Formula	Space group	Case	Theory	Remark	Result	observed
Hf<sub>4</sub>S<sub>7</sub>Se	Cm	sheet, 1 layer	MS0	-	IP 6.48 eV	-
BiPd<sub>3</sub>	Pmma	neutral Bi monovacancy (site 1 of 2), 32-atom cell, Bi-rich	GGA-PBEsol	-	defect formation energy 2.82 eV	-
AlTiN	I-4m2	(100) surface, 6.2 Å film	rMS-RPBEl	-	work function φ 3.30 eV	-
ZrNb3Al2C2	P3m1	-	optB88-vdW	-	mean density of states in a window of roughly ±0.2 eV centred on E<sub>F</sub> 0.401 states/eV per atom	-
Al<sub>3</sub>Cu<sub>2</sub>Ag<sub>2</sub>	R3m	Co dopant on a Cu site (next to 6 Al and 6 Cu), 1 in 8	HSE	-	mean density of states in a window of roughly ±0.4 eV centred on E<sub>F</sub> 0.268 states/eV per atom	-
HfTi2RuO8	Pmmm	V substituting for Ti (site 2 of 2), 1 in 6	HSE	not the ground state	mean density of states in a window of roughly ±0.4 eV centred on E<sub>F</sub> 0.001 states/eV per atom; net spin magnetization integrated over the cell 7 μ_B; maximum local spin moment 1.307 μ_B	-
Li<sub>3</sub>La<sub>3</sub>Sb<sub>4</sub>	I-43d	-	GGA-PBEsol	-	D<sub>calc</sub> 6.353 g/cc; mean nearest-neighbour (NN) spacing 2.826 Å; a-axis lattice constant 9.888 Å; mean separation ⟨d⟩ between antimony and its 3 closest neighbors 2.740 Å	-
Ga<sub>2</sub>Si<sub>2</sub>O<sub>7</sub>	C2/m	-	r²SCAN	-	computed largest gap near E<sub>F</sub> 4.484 eV; computed HOMO-LUMO energy gap ΔE<sub>HL</sub> 4.484 eV	-
ZnHg<sub>3</sub>CdTe<sub>5</sub>	Cm	-	r²SCAN	-	a-axis lattice constant 7.935 Å; b lattice parameter 4.582 Å; c lattice constant 18.92 Å	-
LaIr2GaGe	P4/nmm	(100) surface, 12.6 Å film	GGA-PBEsol	-	work function φ 3.86 eV	-
Sn<sub>2</sub>InPd<sub>2</sub>Au	P-3m1	-	r²SCAN	-	formation energy -0.25 eV per atom	-
alpha-Si<sub>3</sub>N<sub>4</sub>	-	Cd dopant on a Si site (site 2 of 2), 1 in 12	HSE	doubtful: the moment doesn't fit the electron count, so bands are partly filled on this k-mesh	computed largest gap near E<sub>F</sub> 4.671 eV; computed HOMO-LUMO energy gap ΔE<sub>HL</sub> 0.000 eV; net spin magnetization integrated over the cell 1 μ_B; maximum local spin moment 0.250 μ_B	undoped Si3N4 (P31c): optical gap 5.6 eV (powder, diffuse reflectance edge)
RhPt5	Cmmm	-	r2SCAN-L	-	mean density of states in a window of roughly ±0.2 eV centred on E<sub>F</sub> 1.871 states/eV per atom	-
CdAuCs<sub>2</sub>O	P2<sub>1</sub>/m	-	GGA-PBEsol	-	formation energy -0.66 eV per atom	-
RhKF<sub>6</sub>	R-3	(11-20) surface, 3.7 Å film	HSE12s	doubtful: it includes the strain energy of another functional's geometry	surface energy 0.06 J/m^2	-
O1-NiO<sub>2</sub>	P-3m1	In dopant on a Ni site, 1 in 9	r2SCAN+D3(BJ)	-	energy of substitution 0.89 eV	-